Simulation summary

- Li2CdI4 (R3m): DFT-HSE06 calculated minimum direct band gap 2.55 eV
- CsFeO2 (Ima2): r²SCAN+U+rVV10 calculated minimum direct band gap 3.77 eV
- W3AsTe5 (R-3m): DFT-HSE06 calculated minimum direct band gap 1.17 eV
- Cs2O (Fd-3m): DFT-HSE06 calculated minimum direct band gap 2.30 eV; vs measured: Cs2O (R-3m): smallest direct gap 2.2 eV (powder, 4.2 K, optical absorption)